Calculated properties

Rb₂WCl₆ [Fm-3m] / r²SCAN (remark: without LO-TO splitting) / maximum zone-center phonon frequency (no LO-TO splitting): 350 cm-1 [measured: highest zone-centre phonon = 348 cm⁻¹ (powder, Raman)]
TaZrC [P3m1] / r2SCAN+rVV10 / DOS within ~0.4 eV of EF: 0.714 states/eV per atom
Sc₂GaAlO₆ [Cm] / B3LYP (remark: doubtful: the k-points may have missed a band edge, or a crossing of bands) / calculated energy gap: 4.95 eV
LaRhGe₃ [I4mm], +2.4% biaxial strain in the (110) plane / GGA-PBEsol / cell volume per atom: 19.9 Å³/atom
Sr₂LaRuO₆ [R-3] / RPBE (remark: not the ground state) / formation energy: -2.41 eV per atom
WSe3 [P6/mmm] / r²SCAN / DOS within ~0.4 eV of EF: 0.658 states/eV per atom
Mg₃O₂Se [P-3m1] / LAK / formation energy: -2.07 eV per atom
SbTaO₄ [Cmmm] / GGA-PBEsol / calculated energy gap: 0.94 eV [measured: SbTaO4 (Pna21): band gap = 3.7 eV (powder, diffuse reflectance)]
shandite-type Ni₃Sn₂S₂, -1% biaxial strain in the (10-10) plane / rev-vdW-DF2 / DOS within ~0.2 eV of EF: 0.482 states/eV per atom
Hf₃NbO₈ [I-42m] / SevenNet-l3i5 (machine-learned potential) (remark: without LO-TO splitting) / maximum zone-center phonon frequency (no LO-TO splitting): 678 cm-1
BaAg₂ZrTe₄ [Cmm2], +3% uniaxial strain along [100] / HSE03 / calculated energy gap: 1.73 eV
stishovite (SiO2) [P42/mnm] / GGA-PBEsol / CBM effective mass: 0.43 mₑ [measured: SiO2 (amorphous): electron mass = 0.5 m_e (film, tunnelling effective mass, thermally grown thin oxide, Fowler-Nordheim tunnelling)]
half-Heusler ScNiBi / GGA-PBEsol / crystallographic density Dx: 8.844 g/cm³ / mean distance to the closest neighbouring atom: 2.671 Å / lattice parameter along the a axis: 6.169 Å / average distance from the Bi site to its 4 nearest neighbors: 2.671 Å [measured: a = 6.182 Å (powder XRD)]
Au2Si [P63/mmc] / GGA-PBEsol / formation energy: 0.16 eV per atom
YNi₂Si₂ [I4/mmm], +2% uniaxial strain along [001] / PET-OMat-S (machine-learned potential) / ΔE vs. the undeformed cell: 2.512 meV per atom / uniaxial stress (tension positive): 2.748 GPa
AuLi₇O₄ [R-3m] / PBE0@PBE / calculated energy gap: 4.62 eV
Ag2FeC2O6 [R-3] / PBE+U / lattice parameter along the a axis: 5.088 Å / c: 17.42 Å
WGeSi [Fdd2] / MACE-MPA-0 (machine-learned potential) (remark: without LO-TO splitting) / maximum zone-center phonon frequency (no LO-TO splitting): 317 cm-1
stannous oxide [Cmce], started as Cmc21 / DFT-LDA (remark: doubtful: it includes the strain energy of another functional's geometry) / ΔE relative to Cmce (form 1): 0.030 meV per atom
HfTaSe₄ [P2/m], -2.4% biaxial strain in the (100) plane / PBE+D3(BJ) / cell volume per atom: 21.6 Å³/atom
NiAs-type manganese(II) selenide, +1% biaxial strain in the (0001) plane / PET-OMat-S (machine-learned potential) / ΔE vs. the undeformed cell: 1.174 meV per atom / direction-averaged in-plane stress σip (positive for tension): 0.952 GPa
fcc gold / GGA-PBE / compression modulus: 140 GPa [measured: bulk modulus = 166 GPa (298 K)]
NbVN₂ [P-6m2] / GGA-PBEsol / average Fermi velocity: 2.389 10⁵ m/s
cadmium(II) iodide, isolated sheet / HSE06@PBE / calculated energy gap: 3.35 eV